Compound & Symmetry & Case & expt. & Method & Result \\
\hline
tetragonal K2PtI6 & #128 & - & a = 7.717, c = 11.454 Å (diffraction) & GGA-PBEsol & lattice constant a 7.381 Å; lattice constant c 11.87 Å \\
HfZr3CN3 & P4mm & - & - & r2SCAN meta-GGA & lattice constant a 3.255 Å; lattice constant c 9.205 Å \\
YNi11Si & C2/m & - & - & GGA-PBEsol & lattice constant a 4.606 Å; lattice constant b 11.41 Å; lattice constant c 6.121 Å \\
tetragonal TiNb7 & #139 & - & - & r2SCAN meta-GGA & lattice constant a 4.670 Å; lattice constant c 13.13 Å \\
GeBi4Te7 & P-3m1 & Er substituting for Bi (site 2 of 2), 1 in 12 & - & rVV10 & lattice constant a 4.448 Å; lattice constant c 24.27 Å; mean distance from the doped site to its 6 nearest neighbours 3.137 Å; change in volume per atom -0.016 % \\
orthorhombic Ta2O5 & #55 & - & Ta2O5 (phase not stated): density 8.2 g/cm³ (printed as specific gravity) & r2SCAN meta-GGA & lattice constant a 5.642 Å; lattice constant b 12.02 Å; lattice constant c 3.569 Å; density 6.063 g/cm³; mean distance to the nearest neighbour 1.863 Å; mean distance from Ta to its 5 nearest neighbours 1.927 Å \\
monoclinic CaCrF5 & #12 & manganese atom occupying a chromium lattice site (MnCr) (site 1 of 2), 1 in 4 & - & r2SCAN meta-GGA & lattice constant a 7.527 Å; lattice constant b 8.143 Å; lattice constant c 7.539 Å; mean distance from the doped site to its 6 nearest neighbours 1.924 Å; change in volume per atom 0.403 % \\
cubic pyrochlore Ca2Ta2O7 & - & cobalt atom occupying a calcium lattice site (CoCa), 1 in 8 & - & GGA-PBEsol & lattice constant a 10.38 Å; mean distance from the doped site to its 2 nearest neighbours 1.885 Å; change in volume per atom -0.723 % \\
tetragonal CrPt6Ga & #123 & tin atom occupying a gallium lattice site (SnGa), 1 in 4 & - & r2SCAN meta-GGA & lattice constant a 3.919 Å; lattice constant c 7.845 Å; mean distance from the doped site to its 12 nearest neighbours 2.814 Å; change in volume per atom 1.160 % \\
orthorhombic Pd2Au5Ag & #55 & copper atom occupying a gold lattice site (CuAu) (site 1 of 3), 1 in 20 & - & r2SCAN meta-GGA & lattice constant a 5.733 Å; lattice constant b 11.46 Å; lattice constant c 4.045 Å; mean distance from the doped site to its 12 nearest neighbours 2.821 Å; change in volume per atom -0.943 % \\
cubic GdCu4In & #216 & hafnium atom occupying a gadolinium lattice site (HfGd), 1 in 4 & - & GGA-PBEsol & lattice constant a 7.116 Å; mean distance from the doped site to its 16 nearest neighbours 2.931 Å; change in volume per atom -1.749 % \\
hexagonal Ni3In & - & gallium atom occupying an indium lattice site (GaIn), 1 in 6 & - & GGA-PBEsol & lattice constant a 5.223 Å; lattice constant c 4.151 Å; mean distance from the doped site to its 12 nearest neighbours 2.557 Å; change in volume per atom -1.960 % \\
Pd5Al2 & C2/c & - & - & GGA-PBEsol & lattice constant a 8.228 Å; lattice constant b 12.07 Å; lattice constant c 5.457 Å \\
tetragonal TaMo3 & #129 & - & - & r2SCAN meta-GGA & lattice constant a 3.178 Å; lattice constant c 12.80 Å; density 12.04 g/cm³; mean distance to the nearest neighbour 2.736 Å; shortest distance between two atoms 2.717 Å \\
pyrite-type SnO2 & - & molybdenum atom occupying a tin lattice site (MoSn), 12.5% Mo & - & r2SCAN meta-GGA & lattice constant a 5.093 Å; mean distance from the doped site to its 6 nearest neighbours 2.046 Å; change in volume per atom -0.445 % \\
monoclinic Cd3Zn3S2Se4 & #6 & arsenic atom occupying a sulfur lattice site (AsS) (next to 2 Cd and 2 Zn), 1 in 4 & - & r2SCAN meta-GGA & lattice constant a 7.063 Å; lattice constant b 4.108 Å; lattice constant c 10.24 Å; mean distance from the doped site to its 4 nearest neighbours 2.485 Å; change in volume per atom 0.977 % \\